Calculated properties

Within vdW-DF2, RuPd8 (#139) (remark: doubtful: the cells may be in different spin or electronic states, so their differences needn't come from the stated change) is found to have a mean atomic volume of 16.9 A^3/atom. In experiments on GdPdCd (P-62m), the volume is 21.67 Å³/atom (diffraction). GdPdCd (P-62m) was studied in DFT-PBEsol, where its mean atomic volume equals 21.3 A^3/atom. NaLuO2 (#166) was studied in r2SCAN+rVV10, where its mean atomic volume equals 12.9 A^3/atom. CuInO3 (#160) was studied in DFT-r2SCAN, where its mean atomic volume equals 11.3 A^3/atom. Mg2PbSiP4 (#82) was studied in PBEsol+D3(BJ), where its mean atomic volume equals 23.1 A^3/atom. Within DFT-HSE06, Yb2Ni4AsP3 (Amm2) is found to have a mean atomic volume of 14.4 A^3/atom. Cu5Zn4Sn (#123) was studied in DFT-PBEsol, where its mean atomic volume equals 13.4 A^3/atom. SnHg3Mg4S6Te2 (I4mm) was studied in PET-OMat-S (machine-learned potential), where its mean atomic volume equals 24.1 A^3/atom. NaLi3Cu2As2 (#6) was studied in PET-MAD-S 1.6 (machine-learned potential), where its mean atomic volume equals 17.1 A^3/atom. Experimentally, Cr3Pt (Pm-3n) has a volume of 13.08 Å³/atom (diffraction). A15 Cr3Pt was studied in SevenNet-0 (machine-learned potential), where its mean atomic volume equals 12.8 A^3/atom. Within DFT-PBEsol, Mn2Ni12AlCd (I4/mmm) is found to have a mean atomic volume of 11.2 A^3/atom. Within MACE-MPA-0 (machine-learned potential), FeCoNi2Pt4 (#139) is found to have a mean atomic volume of 13.6 A^3/atom. Within DFT-PBEsol, Ag2HgSiSe2Te2 (#5) is found to have a mean atomic volume of 27.9 A^3/atom. Within DFT-HSE06, Li2ZrCoCu2Al3 (Amm2) is found to have a mean atomic volume of 14.7 A^3/atom. In2Ag4BiSb (Amm2) was studied in PET-OMAD-S (machine-learned potential), where its mean atomic volume equals 21.5 A^3/atom. MoNi4Pd2Zn (P-4m2) was studied in DFT-PBEsol, where its mean atomic volume equals 12.3 A^3/atom. GaSnBi (#107) was studied in r2SCAN+SOC, where its mean atomic volume equals 26.2 A^3/atom. Within DFT-r2SCAN, NiPtAl (#62) is found to have a mean atomic volume of 13.0 A^3/atom. Zn3BeS2Te2 (#6) was studied in DFT-r2SCAN, where its mean atomic volume equals 22.5 A^3/atom. Within SevenNet-l3i5 (machine-learned potential), CaMg5La4 (#123) is found to have a mean atomic volume of 31.2 A^3/atom. Mo6CoIr (Pm-3) was studied in DFT-PBEsol, where its mean atomic volume equals 14.6 A^3/atom. Experiment gives LaAlO3 (Pm-3m) a volume of 11.08 Å³/atom (diffraction). LaAlO3 (P21/m) was studied in DFT-HSE06, where its mean atomic volume equals 14.0 A^3/atom. Within DFT-PBEsol, HgZn4SeTe4 (R3m) is found to have a mean atomic volume of 28.0 A^3/atom. Within DFT-r2SCAN, TaCo2Al5 (I4/mmm) is found to have a mean atomic volume of 13.5 A^3/atom.